Calculated properties

Task: estimate the PBEsol result for intermetallic Ta4V2FeRu (P4/mmm) (superlattice with 2/2 periodicity).
Answer: cell volume per atom 14.9 Å3/atom

Q: What does r2SCAN+D3(BJ) give for Mo3WTe2S2Se4 (Pm) (superlattice with 4/4 periodicity)?
A: The cell volume per atom is 21.1 Å3/atom.

Task: estimate the HSE06 result for Sn3Pb3Se2Te4 (Pm).
Answer: cell volume per atom 32.1 Å3/atom

Task: estimate the PBEsol result for intermetallic Y3Ru2Zn (P4/mmm).
Answer: cell volume per atom 19.9 Å3/atom

Q: What does r2SCAN give for La2Y2Mg2AlGa (Pma2) (superlattice with 2/2 periodicity)?
A: The cell volume per atom is 27.2 Å3/atom.

Q: What does MACE-MPA-0 (machine-learned potential) give for intermetallic Ni6CuAu (P2/m) (superlattice with 1/1 periodicity)?
A: The cell volume per atom is 12.0 Å3/atom.

Task: estimate the PET-OMAD-S (machine-learned potential) result for In2Ag3Au3Sb2 (Pmm2) (1 + 1 superlattice) (remark: doubtful: it relaxed to a cell whose proportions differ from the given one's by over 8%).
Answer: cell volume per atom 20.3 Å3/atom

Task: estimate the PBEsol result for the rubidium potassium oxide RbKO2 (Aem2) (superlattice with 1/1 periodicity).
Answer: cell volume per atom 20.1 Å3/atom

Q: What does PET-OMAD-S (machine-learned potential) give for intermetallic TiMo (Pmma) (superlattice with 2/2 periodicity)?
A: The cell volume per atom is 15.8 Å3/atom.

Task: estimate the PBEsol result for intermetallic YSn (Cmcm).
Answer: cell volume per atom 26.6 Å3/atom

Q: What does r2SCAN give for HfZrCS (P-6m2)?
A: The cell volume per atom is 15.2 Å3/atom.

Q: What does r2SCAN give for MnP-type palladium monosilicide?
A: The cell volume per atom is 14.8 Å3/atom.
Experiment gives it a volume of 14.65 Å³/atom (diffraction).

Task: estimate the PBEsol result for MgIrRuCoC (Pmmm) (superlattice with 1/1 periodicity).
Answer: cell volume per atom 12.1 Å3/atom

Task: estimate the MACE-MPA-0 (machine-learned potential) result for intermetallic SrCaCo4Ga4 (F222) (superlattice with 1/1 periodicity).
Answer: cell volume per atom 18.2 Å3/atom

Q: What does EAM (force field) give for intermetallic PtAu5 (P4/mmm)?
A: The cell volume per atom is 16.7 Å3/atom.

Task: estimate the rev-vdW-DF2 result for SnTeSe (P3m1) (superlattice with 3/3 periodicity).
Answer: cell volume per atom 28.4 Å3/atom

Task: estimate the r2SCAN+D3(BJ) result for HfVSe4 (P-3m1) (2 + 2 superlattice).
Answer: cell volume per atom 22.6 Å3/atom

Q: What does PBEsol give for In2SeS (P4/nmm) (superlattice with 2/2 periodicity)?
A: The cell volume per atom is 23.2 Å3/atom.

Q: What does LDA give for rock-salt lead(II) selenide (Fm-3m)?
A: The cell volume per atom is 27.5 Å3/atom.
As measured, it has a volume of 28.71 Å³/atom (diffraction).

Task: estimate the r2SCAN result for pyrite palladium diselenide.
Answer: cell volume per atom 20.3 Å3/atom
In experiments on PdSe2 (Pbca), the volume is 21.20 Å³/atom (diffraction).

Task: estimate the r2SCAN result for intermetallic YPtNiIn (P63mc).
Answer: cell volume per atom 19.0 Å3/atom

Q: What does HSE06 give for the zirconium chromium selenide ZrCr2Se (Cmcm) (remark: not the ground state; doubtful)?
A: The cell volume per atom is 15.7 Å3/atom.

Q: What does r2SCAN give for Tl2Al2P2SbAs (Pm) (superlattice with 2/2 periodicity)?
A: The cell volume per atom is 26.7 Å3/atom.

Q: What does PBEsol give for intermetallic Hf2RuRh (P4/mmm) (superlattice with 3/3 periodicity)?
A: The cell volume per atom is 16.8 Å3/atom.